Calculated properties

Zn<sub>3</sub>Cd<sub>5</sub>S<sub>8</sub> in Pm / r²SCAN / volume 23 Å^3/atom
YSc<sub>2</sub>Hf<sub>3</sub>C<sub>6</sub> in C2/m / PET-OMAD-S (machine-learned potential) / volume 13 Å^3/atom
YInSe<sub>2</sub> in R-3m / HSE06 / volume 29 Å^3/atom
Heusler YAg<sub>2</sub>In / r2SCAN+rVV10 / volume 21 Å^3/atom; vs experiment: volume = 20.66 Å³/atom (diffraction)
Ti<sub>2</sub>Ta<sub>3</sub>Si<sub>4</sub> in P2<sub>1</sub>/c / MACE-MPA-0 (machine-learned potential) / volume 16 Å^3/atom
ScCuAlIn in Pmmm / r²SCAN / volume 18 Å^3/atom
IrSn<sub>4</sub> in P4/nbm / LAK / volume 24 Å^3/atom; vs experiment: IrSn4 (I41/acd): volume = 22.66 Å³/atom (diffraction)
Sr<sub>3</sub>SiN<sub>3</sub> in R-3 / MACE-MPA-0 (machine-learned potential) / volume 18 Å^3/atom